With GGA-PBE, we obtain for BaNaAgSnSe4 (space group C2) (at 4 GPa) a lattice constant b of 7.931 Å, a density of 5.445 g/cm³ and a mean distance to the nearest neighbour of 2.679 Å. Measurements on unstrained Sc2Te3 (hexagonal) find a density of 5.29 g/cm³ (298 K). With GGA-PBEsol, we obtain for scandium(III) telluride (space group C2/c, no. 15) ((001) plane strained biaxially by +1%) a lattice constant b of 7.356 Å, a lattice constant c of 7.423 Å, a density of 6.194 g/cm³, a mean distance to the nearest neighbour of 2.901 Å, a shortest distance from Sc to its first shell of neighbours of 2.894 Å and a longest distance from Sc to its first shell of neighbours of 3.029 Å. With GGA-PBEsol, we obtain for SiAl5 (space group C2/m) (remark: doubtful: the k-mesh, or the interpolation on it, may be too coarse) a lattice constant b of 2.821 Å and a lattice constant c of 5.726 Å. Calculations on a two-dimensional crystal of gold monobromide with GGA-PBE (remark: doubtful) yield a lattice constant b of 6.254 Å. Calculations on gallium(III) nitride (space group Fmm2, no. 42) with rev-vdW-DF2 (remark: doubtful) yield a lattice constant b of 6.143 Å. Experimentally, CaCl2 (Pnnm) has a = 6.261, b = 6.429, c = 4.167 Å (298 K, X-ray powder diffraction, on the paper's own axes). Experimentally, unstrained CaCl2 (hydrophilite, Pnnm) has a density of 2.22 g/cm³ (synthetic). Calculations on hydrophilite (calcium chloride) ((010) plane strained biaxially by +1.2%) with GGA-PBE (remark: doubtful: the cell may not be fully relaxed) yield a lattice constant b of 6.399 Å, a density of 2.094 g/cm³, a mean distance to the nearest neighbour of 2.772 Å, a shortest distance from Cl to its first shell of neighbours of 2.772 Å, a longest distance from Cl to its first shell of neighbours of 2.773 Å and a strain normal to the (010) plane of -1.596 %. Calculations on AgCuO (space group Cmme) with GGA-PBEsol (remark: doubtful) yield a lattice constant b of 7.560 Å and a lattice constant c of 3.917 Å. Calculations on a two-dimensional crystal of lead monoxide with GGA-PBEsol (remark: doubtful) yield a lattice constant b of 3.510 Å and a mean distance from the Pb site to its 3 nearest neighbours of 2.350 Å. With GGA-PBE, we obtain for cobalt monoxide (space group Cmc21, no. 36) (remark: doubtful) a lattice constant b of 5.369 Å. Calculations on InGa3O6 (space group Cm) with GGA-PBEsol yield a lattice constant b of 3.175 Å, a density of 5.986 g/cm³, a mean distance to the nearest neighbour of 1.881 Å and a β of the conventional cell of 108.5 °. Calculations on Sn2Ge2SeTe3 (space group Pm, no. 6) ((001) plane strained biaxially by -0.5%) with r²SCAN+rVV10 yield a lattice constant b of 4.173 Å, a lattice constant c of 11.88 Å, a density of 6.065 g/cm³, a mean distance to the nearest neighbour of 2.722 Å, a shortest distance from Se to its first shell of neighbours of 2.513 Å and a longest distance from Se to its first shell of neighbours of 2.790 Å. Experiment gives Bi2O3 (Pccn) a = 4.955, b = 12.73, c = 5.585 Å (293 K, diffraction, on the paper's own axes). Experiment gives unstrained Bi2O3 (bismite, P21/c) a density of 9200 kg/m³ (298 K). With GGA-PBEsol, we obtain for ε-bismuth(III) oxide ((100) plane strained biaxially by +1%) a lattice constant b of 12.76 Å, a lattice constant c of 5.651 Å, a density of 8.793 g/cm³, a mean distance to the nearest neighbour of 2.130 Å, a shortest distance from Bi to its first shell of neighbours of 2.111 Å and a longest distance from Bi to its first shell of neighbours of 2.551 Å. With PBE+D3(BJ), we obtain for SrPbAsBr (space group Pmm2, no. 25) (P = 1.5 GPa) (remark: doubtful) a lattice constant b of 4.980 Å and a lattice constant c of 7.629 Å. With rev-vdW-DF2, we obtain for MoTeO6 (space group Pmn21) (-1.5% biaxial strain in the (010) plane) (remark: doubtful) a lattice constant b of 13.79 Å and a strain normal to the (010) plane of 1.910 %. With GGA-PBEsol, we obtain for TlGaTi2S6 (space group Pmm2) (remark: doubtful) a lattice constant b of 9.428 Å, a lattice constant c of 5.033 Å, a mean distance to the nearest neighbour of 2.330 Å, a shortest distance from Ti to its first shell of neighbours of 2.129 Å and a longest distance from Ti to its first shell of neighbours of 2.577 Å. Experiment gives Ga (Cmcm) a = 2.9, b = 8.13, c = 3.17 Å (257 K, diffraction, on the paper's own axes). With GGA-PBEsol, we obtain for Ga (space group Cmcm) (remark: doubtful) a lattice constant b of 8.053 Å. With rev-vdW-DF2, we obtain for AlB2Sb3 (space group Fmm2, no. 42) (remark: doubtful) a lattice constant b of 7.335 Å. With GGA-PBE, we obtain for LuB3O6 (space group C2, no. 5) (remark: doubtful) a lattice constant b of 6.045 Å, a lattice constant c of 6.760 Å and a mean distance from the Lu site to its 6 nearest neighbours of 2.263 Å. With GGA-PBEsol, we obtain for InCuO (space group Cmme, no. 67) (P = 1.5 GPa) (remark: doubtful) a lattice constant b of 8.698 Å, a lattice constant c of 3.684 Å, a density of 6.764 g/cm³ and a change in volume of -4.606 %. Calculations on InHgAsS3 (space group Cc, no. 9) with GGA-PBE (remark: doubtful) yield a lattice constant b of 11.73 Å, a lattice constant c of 8.230 Å and a β of the conventional cell of 110.5 °. Calculations on CuInF4 (space group C2/m, no. 12) ((001) plane strained biaxially by -1.6%) with GGA-PBEsol (remark: doubtful) yield a lattice constant b of 7.208 Å. With DFT-LDA, we obtain for CoAl4 (space group C2/m) (at 10 GPa) a lattice constant b of 2.675 Å, a lattice constant c of 6.352 Å, a density of 4.324 g/cm³, a mean distance to the nearest neighbour of 2.455 Å and a mean distance from the Co site to its 12 nearest neighbours of 2.559 Å. Calculations on Ge4S2SeTe (space group Pm) (+1% biaxial strain in the (001) plane) with rev-vdW-DF2 yield a lattice constant b of 3.887 Å, a lattice constant c of 10.94 Å, a density of 4.847 g/cm³, a mean distance to the nearest neighbour of 2.499 Å, a shortest distance from Te to its first shell of neighbours of 2.735 Å and a strain normal to the (001) plane of -0.561 %. Calculations on BaSrTi2O6 (space group Pm) (+2.25% uniaxial strain along [010]) with GGA-PBEsol yield a lattice constant b of 8.040 Å and a density of 5.577 g/cm³. Calculations on Pb3SSe2 (space group C2/m, no. 12) ((001) plane strained biaxially by +1.2%) with r²SCAN yield a lattice constant b of 13.12 Å, a lattice constant c of 4.299 Å, a density of 7.789 g/cm³, a mean distance to the nearest neighbour of 3.039 Å, a shortest distance from Se to its first shell of neighbours of 3.071 Å and a longest distance from Se to its first shell of neighbours of 3.109 Å. With rev-vdW-DF2, we obtain for AlB5As6 (space group Amm2, no. 38) a lattice constant b of 3.477 Å, a lattice constant c of 18.44 Å, a density of 3.784 g/cm³ and a mean distance to the nearest neighbour of 1.992 Å. With GGA-PBEsol, we obtain for MnCoGeSi (space group P21) (remark: doubtful) a lattice constant b of 4.510 Å, a shortest distance from Mn to its first shell of neighbours of 2.313 Å and a longest distance from Mn to its first shell of neighbours of 2.854 Å. Calculations on HfSi2O6 (space group C222, no. 21) with GGA-PBE (remark: doubtful) yield a lattice constant b of 9.943 Å and a mean distance from the Hf site to its 4 nearest neighbours of 1.954 Å. With GGA-PBEsol, we obtain for AuCuSn8 (space group C222, no. 21) (remark: doubtful: the k-mesh, or the interpolation on it, may be too coarse) a lattice constant b of 11.61 Å, a lattice constant c of 6.452 Å, a density of 8.337 g/cm³, a mean distance to the nearest neighbour of 2.772 Å, a shortest distance from Au to its first shell of neighbours of 2.858 Å and a longest distance from Au to its first shell of neighbours of 2.895 Å. With GGA-PBEsol, we obtain for CuBiF4 (space group Cmmm) (at 8 GPa) a lattice constant b of 6.825 Å, a lattice constant c of 3.845 Å, a density of 6.939 g/cm³, a mean distance to the nearest neighbour of 2.051 Å and a mean distance from the Bi site to its 6 nearest neighbours of 2.263 Å. Calculations on BaSrZr2O6 (space group Imm2, no. 44) (P = 20 GPa) with r²SCAN (remark: doubtful) yield a lattice constant b of 7.976 Å and a lattice constant c of 5.746 Å. With GGA-PBEsol, we obtain for zinc metastannate (space group Cm, no. 8) a lattice constant b of 3.188 Å, a density of 6.548 g/cm³ and a β of the conventional cell of 95.66 °.